First-principles data

When BaAgZnAs2 (space group I-4m2) is calculated with SevenNet-l3i5 (machine-learned potential) (remark: without LO-TO splitting), the maximum zone-center phonon frequency (no LO-TO splitting) is 173 cm⁻¹.
When ZnSiAsSb (space group Cc) is calculated with PET-MAD-S 1.6 (machine-learned potential) (remark: without LO-TO splitting), the maximum zone-center phonon frequency (no LO-TO splitting) is 366 cm⁻¹.
When BaSc3Al8 (space group P3m1) is calculated with PET-OMat-S (machine-learned potential) (remark: without LO-TO splitting), the maximum zone-center phonon frequency (no LO-TO splitting) is 406 cm⁻¹.
When Pb2SnCl6 (space group R-3m) is calculated with LDA (remark: without LO-TO splitting), the maximum zone-center phonon frequency (no LO-TO splitting) is 207 cm⁻¹.
When MgZn4Se4Te (space group Cm) is calculated with r2SCAN (remark: without LO-TO splitting), the maximum zone-center phonon frequency (no LO-TO splitting) is 293 cm⁻¹.
We ran PBEsol on BeHg2ZnS4 (space group P3m1) (remark: without LO-TO splitting) and found that its maximum zone-center phonon frequency (no LO-TO splitting) is 589 cm⁻¹.
We ran r2SCAN on In3Al2AsSb4 (space group R3m) ((10-10) biaxial strain, ε = -1%) (remark: without LO-TO splitting) and found that its maximum zone-center phonon frequency (no LO-TO splitting) is 357 cm⁻¹.
We ran HSE06 on VNb3C2N2 (space group P4/mmm) (remark: without LO-TO splitting) and found that its maximum zone-center phonon frequency (no LO-TO splitting) is 659 cm⁻¹.
When 1T-titanium disulfide (space group P-3m1) (uniaxial strain ∥ [11-20]: -1%) is calculated with HSE06+D3(BJ) (remark: without LO-TO splitting), the maximum zone-center phonon frequency (no LO-TO splitting) is 419 cm⁻¹.
We ran PBEsol on PtCu2Al (space group F-43m) (remark: without LO-TO splitting) and found that its maximum zone-center phonon frequency (no LO-TO splitting) is 289 cm⁻¹.
We ran r²SCAN+rVV10 on Ge2SSe2Te (space group P3m1) (remark: without LO-TO splitting) and found that its maximum zone-center phonon frequency (no LO-TO splitting) is 349 cm⁻¹.
When BaSr5SSe3Te2 (space group Cm) (uniaxial strain ∥ [100]: -1.6%) is calculated with r2SCAN (remark: without LO-TO splitting), the maximum zone-center phonon frequency (no LO-TO splitting) is 191 cm⁻¹.
When ZrSn3Se8 (space group P2/m) is calculated with r²SCAN+D3(BJ) (remark: without LO-TO splitting), the maximum zone-center phonon frequency (no LO-TO splitting) is 261 cm⁻¹.
We ran rev-vdW-DF2 on 2H-tantalum disulfide (space group P6_3/mmc) ((0001) biaxial strain, ε = -1.5%) (remark: without LO-TO splitting) and found that its maximum zone-center phonon frequency (no LO-TO splitting) is 403 cm⁻¹. As measured, unstrained TaS2 (2H, P63/mmc) has a highest zone-centre phonon of 404 cm⁻¹ (single crystal, 300 K, Raman spectroscopy).
We ran PET-OMAD-S (machine-learned potential) on ZrAu (space group P4/nmm) (remark: without LO-TO splitting) and found that its maximum zone-center phonon frequency (no LO-TO splitting) is 206 cm⁻¹.
We ran PBEsol on Mg4Au4GaSn3 (space group P-43m) (remark: without LO-TO splitting) and found that its maximum zone-center phonon frequency (no LO-TO splitting) is 238 cm⁻¹.
We ran PET-MAD-S 1.6 (machine-learned potential) on K2SnSTe2 (space group P3m1) (remark: without LO-TO splitting) and found that its maximum zone-center phonon frequency (no LO-TO splitting) is 219 cm⁻¹.
When InGaO3 (space group R3c) ((0001) biaxial strain, ε = +1.5%) is calculated with PBEsol (remark: without LO-TO splitting), the maximum zone-center phonon frequency (no LO-TO splitting) is 612 cm⁻¹.
We ran PBEsol on Zr3NiO (space group Cmcm) (+2% biaxial strain in the (001) plane, other dimensions held) (remark: without LO-TO splitting) and found that its maximum zone-center phonon frequency (no LO-TO splitting) is 397 cm⁻¹.
We ran PBEsol on CuInSSe (space group I2_12_12_1) (remark: without LO-TO splitting) and found that its maximum zone-center phonon frequency (no LO-TO splitting) is 298 cm⁻¹.
When MgLaScCd (space group F-43m) (uniaxial strain ∥ [100]: -1%) is calculated with r2SCAN (remark: without LO-TO splitting), the maximum zone-center phonon frequency (no LO-TO splitting) is 214 cm⁻¹.
We ran PBEsol on In4S2Te3Se (space group P1) ((010) biaxial strain, ε∥ = +2%, ε⊥ = 0) (remark: without LO-TO splitting) and found that its maximum zone-center phonon frequency (no LO-TO splitting) is 322 cm⁻¹.
When NiAg2SnTe4 (space group I-42m) is calculated with SevenNet-l3i5 (machine-learned potential) (remark: without LO-TO splitting), the maximum zone-center phonon frequency (no LO-TO splitting) is 185 cm⁻¹.
When BSi2P (space group I-42d) (at 2 GPa) is calculated with PBEsol+D3 (remark: without LO-TO splitting), the maximum zone-center phonon frequency (no LO-TO splitting) is 794 cm⁻¹.